Experiment gives GaPO4 (P3121) a band gap of 7.1 eV.
Task: estimate the DD-RSH-CAM result for gallium orthophosphate [P6222, No. 180].
Answer: calculated band gap Eg 9.68 eV

Q: What does DFT-r2SCAN give for Au4SrAs4 [I4/m, No. 87]?
A: The calculated band gap Eg is 0.00 eV.